DFT results

formula; symmetry; method; result; measured
PuSb; Pm-3m; HSE06; "density of states N(E) averaged over approximately EF ± 0.2 eV 0.911 states/eV per atom; degree of spin polarisation around EF 4.36 %; maximum spin magnetic moment on a single atom 5.317 μ_B"; PuSb (Fm-3m): ordered moment 0.75 μB (for Pu, at a low temperature, by neutron diffraction, on a single crystal)
CdGaAsSe; R3m; vdW-DF2; mean atomic volume 29.0 Å3/atom; -